Simulation summary

Compound; Symmetry; Case; Theory; Remark; Result; experiment
CaSc2SiO6; Cc, monoclinic; -; SevenNet-l3i5 (machine-learned potential); -; formation energy from the elements -3.2 eV/atom; -
TeAsBr; P3m1, trigonal; -; rev-vdW-DF2; -; compression modulus 29 GPa; -
MoCo3Si5; P3m1; -; PET-OMat-S (machine-learned potential); -; cell volume per atom 13 Å³/atom; -
Cd3SeTe2; Immm; -; AM05; -; cell volume per atom 26 Å³/atom; -
Sr2CaNP; Imma, orthorhombic; -; SevenNet-0+D3(BJ) (machine-learned potential); -; highest Γ-point phonon frequency of the simulation cell 417.0 1/cm; -
R-phase BFO; -; ε_biax = +2% in the (11-20) plane; DFT-r2SCAN; -; "maximum spin magnetic moment on a single atom 3.885 Bohr magnetons; strain energy Es 5.069 meV per atom; avg. in-plane stress (+ = tension) 3.179 GPa"; unstrained BiFeO3 (R3c): ordered moment 3.8 μB (for Fe, approximate)
Ca2CeIr; Cmcm, orthorhombic; -; HSE03; -; "density of states within about 0.2 eV of the Fermi energy 0.494 states/eV per atom; degree of spin polarisation around EF 3.28 %; maximum spin magnetic moment on a single atom 0.973 Bohr magnetons"; -
K4HgP2; R-3m, rhombohedral; ε_biax = +1% in the (11-20) plane; GLLB-SC; -; conduction-band effective mass 0.38 m_0; -
RbCrTe2O8; P-3, trigonal; -; PET-OMat-S (machine-learned potential); -; lowest optical phonon frequency at Γ (imaginary shown as negative) 41.01 1/cm; -
CaNiO2; P4/mmm; at 4 GPa; OFR2; -; total magnetic moment per atom 0.1 Bohr magnetons per atom; -
Sc3PtAu2; P4/mmm, tetragonal; -; DFT (LDA); -; cell volume per atom 18 Å³/atom; -
Y2CoNi3Si4; P-4m2; +0.5% biaxial strain in the (100) plane; DFT-PBEsol; -; "c 9.549 Å; crystal density 6.038 g cm⁻³; nearest-neighbor distance averaged over all atoms 2.432 Å; distance from yttrium to the closest atom in its first coordination shell 2.980 Å; maximum first-shell Y–neighbour separation r_max 3.101 Å; strain component in the direction normal to (100) -0.347 %"; -
Sr4CuAuAs2; P4/mmm, tetragonal; -; DFT-PBEsol; -; "C44 24.47 GPa; ν_VRH 0.235; longitudinal wave speed cL in a polycrystal 3.747 km s⁻¹; speed of sound (shear waves, polycrystal) 2.205 km s⁻¹; Debye temperature from elastic constants 244.9 K"; -
BaV3O8; P21/m, monoclinic; -; DFT-HSE06; -; maximum spin magnetic moment on a single atom 0.961 Bohr magnetons; -
Zr2VCr2N5; R3m, rhombohedral; at the lattice parameters of Ti2VCr2N5; DFT-PBEsol; -; "nearest-neighbor distance averaged over all atoms 2.029 Å; average of the 6 shortest interatomic distances from the Zr site 2.165 Å"; -
LaCo2As2; I4/mmm, tetragonal; -; HSE03; doubtful; cell volume per atom 17 Å³/atom; volume 17.21 Å³/atom (298 K, diffraction)
CsCl-type PdIn; -; -; optB86b-vdW; -; cell volume per atom 18 Å³/atom; -
Ta4ReTe10; Cm; +1% biaxial strain in the (001) plane; r2SCAN+rVV10; -; "length of lattice vector a 20.44 Å; lattice parameter b 3.690 Å; c 10.88 Å; crystal density 8.899 g cm⁻³; nearest-neighbor distance averaged over all atoms 2.754 Å; distance from rhenium to the closest atom in its first coordination shell 2.692 Å"; -
Ni8AuCoSn2; P3m1, trigonal; -; DFT-r2SCAN; doubtful: it includes the strain energy of another functional's geometry; formation energy from the elements 0.0 eV/atom; -
Lu3ScHfN4; Cm; -; optPBE-vdW; -; density of states within about 0.2 eV of the Fermi energy 0.317 states/eV per atom; -
PdCuO2; R-3m, rhombohedral; -; PET-OMat-S (machine-learned potential); -; lowest optical phonon frequency at Γ (imaginary shown as negative) 141.4 1/cm; -
ordered Al0.875Ga0.125P0.25As0.75; Pmm2, orthorhombic; -; r2SCAN-L; -; conduction-band effective mass 0.33 m_0; -
Mg4PdZn2; R-3m; on the lattice of Mg4PdAu2; r2SCAN+SOC; -; calculated bandgap 0.0 eV; -
NiTa2Cl12; P-1; -3.6% uniaxial strain along [100]; rVV10; -; total magnetic moment per atom 0.1 Bohr magnetons per atom; -
Mn3Ni5; Cmmm; +1% uniaxial strain along [010]; PET-OMat-S (machine-learned potential); -; "strain energy Es 0.394 meV per atom; uniaxial stress σ (positive in tension) 1.123 GPa"; -
BaSc2Te4O12; P-1, triclinic; ε = -3.6% along [100], all other strain components zero; DFT-HSE06; -; "optical absorption threshold at 10 per micron 5.026 eV; reflectance R at λ = 589 nm 10.70 %; n(589 nm) 1.972; imaginary part of the refractive index at 589 nm 0.000; n(193 nm) 2.461; imaginary part of the refractive index at 193 nm 0.831"; -
PuO; R-3m, rhombohedral; ε_[1-100] = +1.6%, uniaxial; DFT-PBEsol; -; total magnetic moment per atom 0.0 Bohr magnetons per atom; -
GaSb; P2/m; -; DFT-HSE06; doubtful: it includes the strain energy of another functional's geometry; formation energy from the elements 0.2 eV/atom; GaSb (F-43m): formation enthalpy -41.8 kJ/mol (298 K)
La2Cr3Si; P63/mmc; -; DFT-PBEsol; without LO-TO splitting; highest optical phonon frequency at Γ 360 1/cm; -
ZrAu2Al; P63/mmc; -1.6% biaxial strain in the (0001) plane; DFT-HSE06; -; density of states within about 0.2 eV of the Fermi energy 0.403 states/eV per atom; -
delta-NbNi3; -; -; DFT-r2SCAN; -; formation energy from the elements -0.3 eV/atom; formation enthalpy -0.3296 eV/atom (powder, calorimetry)
AgH4C2N3Se2; P21/c, monoclinic; -; SevenNet-0+D3(BJ) (machine-learned potential); -; "Voigt–Reuss–Hill shear modulus 5.02 GPa; isotropic Young's modulus in the Voigt–Reuss–Hill (VRH) scheme 13.77 GPa; ν_VRH 0.372"; -